DFT results

cubic ZnTe (space group F-43m, cubic), -1.5% biaxial strain in the (001) plane, other dimensions held by DFT (PBE) (remark: doubtful) -> mean electronic relative permittivity 8.981; vs experimental value: unstrained ZnTe (zincblende, F-43m): electronic permittivity 7.3
tetragonal PbBr2 (space group P4_2/mnm, tetragonal), +1% biaxial strain in the (001) plane by DFT (PBEsol) -> mean electronic relative permittivity 5.202, long-wavelength refractive index (mean over directions) 2.281; vs experimental value: unstrained PbBr2 (Pnma): refractive index 2.53 (white light)
CdHgZn2S4 (space group P3m1) by DFT (PBE) (remark: doubtful) -> mean electronic relative permittivity 7.180, long-wavelength refractive index (mean over directions) 2.679
hexagonal AgCl (space group P6_3mc, hexagonal) by DFT (PBEsol) (remark: doubtful) -> mean electronic relative permittivity 4.181, long-wavelength refractive index (mean over directions) 2.045; vs experimental value: AgCl (Fm-3m): electronic permittivity 3.92 (298 K); AgCl (cubic, Fm-3m): refractive index 2.071 (293 K)
wurtzite CdTe by DFT (PBE) (remark: doubtful) -> mean electronic relative permittivity 8.667, long-wavelength refractive index (mean over directions) 2.944; vs experimental value: CdTe (F-43m): refractive index 2.74 (at 1550 nm); CdTe (phase not stated): electronic permittivity 7.2 (80 K)
zinc-blende AlP (space group F-43m) by PBE+D3 -> mean electronic relative permittivity 8.110, long-wavelength refractive index (mean over directions) 2.848, birefringence (extraordinary less ordinary index) 0.000; vs experimental value: electronic permittivity 7.54, refractive index 3 (zincblende, 298 K)
Rb4GaVF12 (space group P-3m1) by r2SCAN+D3(BJ) (remark: doubtful) -> mean electronic relative permittivity 2.328
hexagonal Hf3Si3N8 (space group P-6, hexagonal) by r2SCAN meta-GGA -> mean electronic relative permittivity 5.125, long-wavelength refractive index (mean over directions) 2.264, birefringence (extraordinary less ordinary index) 0.057
monoclinic ordered Ge0.75Sn0.25O2 (space group C2/m, monoclinic) by DFT (PBEsol) (remark: doubtful) -> mean electronic relative permittivity 4.527, long-wavelength refractive index (mean over directions) 2.128
orthorhombic MgCd2Te3 (space group Imm2, orthorhombic) by DFT (PBEsol) (remark: doubtful) -> mean electronic relative permittivity 7.494, long-wavelength refractive index (mean over directions) 2.737
δ-HAlO2 (space group Pmn2_1, orthorhombic) by DFT (PBEsol) -> mean electronic relative permittivity 3.237
orthorhombic TlAsI4 (space group Cmmm, orthorhombic), on the lattice of TlSbI4 by DFT (PBEsol) (remark: doubtful) -> mean electronic relative permittivity 8.021
trigonal ordered In0.5Al0.5N (space group P3m1, trigonal), +0.75% uniaxial strain along [0001] by DFT-LDA (remark: doubtful) -> mean electronic relative permittivity 6.355
hexagonal MoSSe (space group P-6m2, hexagonal) by PBE+D3(BJ) (remark: doubtful) -> mean electronic relative permittivity 13.82
cubic LiZnP (space group F-43m, cubic), +2% biaxial strain in the (001) plane, other dimensions held by DFT (PBE) (remark: doubtful) -> mean electronic relative permittivity 10.28, long-wavelength refractive index (mean over directions) 3.206
HfTiO4 (space group I41/amd), on the lattice of HfSiO4 by PBE+D3(BJ)-ATM -> mean electronic relative permittivity 4.953, long-wavelength refractive index (mean over directions) 2.226, birefringence (extraordinary less ordinary index) 0.167; vs experimental value: HfTiO4 (orthorhombic, Pbcn): refractive index 2.08 (film, at 550 nm, as deposited, XPS Hf:Ti 0.48:0.52)
tetragonal perovskite PbTiO3, +1% biaxial strain in the (001) plane, other dimensions held by DFT (PBEsol) -> mean electronic relative permittivity 6.130, long-wavelength refractive index (mean over directions) 2.476, birefringence (extraordinary less ordinary index) -0.065; vs experimental value: unstrained PbTiO3 (P4mm): electronic permittivity 6.25, refractive index 2.668 (ceramic, at 633 nm, 300 K, ellipsometry)
CdMgSe2 (space group P3m1) by DFT (PBE) (remark: doubtful) -> mean electronic relative permittivity 5.842, long-wavelength refractive index (mean over directions) 2.417
cubic ordered Al0.75Ga0.25As (space group P-43m, cubic) by DFT (PBEsol) (remark: doubtful) -> mean electronic relative permittivity 10.58
orthorhombic InAlPAs (space group Pmm2, orthorhombic), -0.5% uniaxial strain along [001] by DFT (PBEsol) (remark: doubtful) -> mean electronic relative permittivity 10.61, long-wavelength refractive index (mean over directions) 3.258
SnSSe (space group Cc) by PBE+D3(BJ) (remark: doubtful) -> mean electronic relative permittivity 7.528, long-wavelength refractive index (mean over directions) 2.744
cubic BN (space group F-43m, cubic), +1.2% uniaxial strain along [110] by DFT (PBEsol) -> mean electronic relative permittivity 4.648; vs experimental value: unstrained BN (zincblende, F-43m): electronic permittivity 4.5
trigonal ScBN2 (space group P3m1, trigonal) by DFT (PBEsol) -> mean electronic relative permittivity 7.709
columbite-type SnO2, +2% biaxial strain in the (010) plane, other dimensions held by DFT (PBEsol) (remark: doubtful) -> mean electronic relative permittivity 5.287, long-wavelength refractive index (mean over directions) 2.299; vs experimental value: unstrained SnO2 (cassiterite, P42/mnm): refractive index 2.045 (single crystal, at 589 nm, mean of principal indices); unstrained SnO2 (rutile, P42/mnm): electronic permittivity 4